With HSE06, we obtain for La2ZrO5 [#62] a calculated E_gap of 5.58 eV.
With HSE06, we obtain for tin monotelluride (SnTe) [#63] a calculated E_gap of 0.17 eV. As measured, SnTe (rock salt) has a band gap of 0.18 eV (300 K, direct).
With HSE06, we obtain for MnAu3(BrO3)6 [P-1] a calculated E_gap of 1.43 eV.
Calculations on Ba2Ti3Nb4O18 [#14] with r2SCAN+U yield a calculated E_gap of 3.32 eV.
With HSEsol, we obtain for Ag32Zr8TeSe31 [#8] a calculated E_gap of 1.81 eV.
Calculations on W2NCl9 [#14] with G0W0 with spin-orbit coupling yield a calculated E_gap of 2.93 eV.
With LDA, we obtain for W31Cd [#225] a calculated E_gap of 0.00 eV.
Calculations on Ca5Al2Sb6 [#55] with HSE06+D3 yield a calculated E_gap of 0.60 eV. Experimentally, it has an optical gap of 0.65 eV (Ca5Ga2As6 type, optical absorption).
With HSE06, we obtain for Li2CdSnSe4 [#33] a calculated E_gap of 2.51 eV. Experiment gives Li2CdSnSe4 (Pna21) a band gap of 2.2 eV (powder, diffuse reflectance).
With r2SCAN, we obtain for normal spinel dimagnesium titanate a calculated E_gap of 5.00 eV.
Calculations on Sr4TiN4 [#2] with HSE06 yield a calculated E_gap of 1.96 eV.
Calculations on Bi12GeO20 [#197] with HSE06 with spin-orbit coupling yield a calculated E_gap of 3.28 eV. In the lab, it shows a band gap of 3.25 eV (photoconductivity).
With an optimally tuned hybrid with spin-orbit coupling, we obtain for KAlTe2 [#140] a calculated E_gap of 2.88 eV.
Calculations on La7PtNb24O72 [#1] with HSE06 yield a calculated E_gap of 2.44 eV.
With HSE06, we obtain for Ba2Nb2O7 [#12] a calculated E_gap of 5.81 eV.
Calculations on Sn2Te5 [#12] with G0W0 with spin-orbit coupling yield a calculated E_gap of 0.41 eV.